Simulation summary

| formula | space group | case | experimental value | theory | remark | result |
|---|---|---|---|---|---|---|
| L12 Ni₃Au | - | - | - | PBEsol | - | density 12.85 g/cm³; mean distance to the nearest neighbour 2.573 Å; lattice constant a 3.639 Å; mean distance from the Ni site to its 12 nearest neighbours 2.573 Å |
| Pb3ZrTi2O9 | Pmm2 | +1.5% uniaxial strain along [100], other dimensions held | - | MACE-MPA-0 (machine-learned potential) | doubtful: it relaxed to a cell whose proportions differ from the given one's by over 8% | energy relative to the unstrained cell 1.646 meV/atom; uniaxial stress, positive in tension 2.335 GPa |
| PtRh₃CuAl₃ | P4mm | - | - | PET-OMat-S (machine-learned potential) | - | formation energy -0.85 eV per atom |
| NiAg3In8 | C2 | +1% uniaxial strain along [001], other dimensions held | - | PBE | doubtful | density of states within about 0.4 eV of the Fermi level 0.381 states/eV per atom |
| ordered Zr₀.₂₅Ti₀.₇₅Si | Pmm2 | - | - | rSCAN | - | calculated band gap 0.00 eV |
| β-MoSi2 | P6222 | - | MoSi2 (I4/mmm): highest zone-centre phonon 440 cm⁻¹ (Raman scattering) | PBEsol | without LO-TO splitting | highest zone-center phonon frequency 418 cm⁻¹ |
| ordered Mg₀.₂₅Zn₀.₇₅Cl₂ | Immm | - | - | r2SCAN | - | calculated smallest direct gap 3.706 eV |
| ordered CaZrSe₁.₅Te₁.₅ | Amm2 | keeping the Pb₂Zr₂Se₃Te₃ lattice | - | rev-vdW-DF2 | - | density of states within about 0.2 eV of the Fermi level 0.236 states/eV per atom |
| NbW₃S₇Se | Pm | +2% strain applied along the [100] axis | - | GFN1-xTB (tight binding) | - | volume 17.3 Å³ per atom |
| NbWGeSi₃ | Cm | under 4 GPa pressure | - | PBE | - | density of states within about 0.2 eV of the Fermi level 0.255 states/eV per atom |
| Ag2NiCr3O8 | R-3m | - | - | PBE+U | - | net magnetic moment 0.57 μB per atom |
| AuIn₄ | Ccce | -0.75% equibiaxial strain in (001) | - | PBE | - | longest distance from Au to its first shell of neighbours 2.899 Å; strain normal to the (001) plane 0.601 % |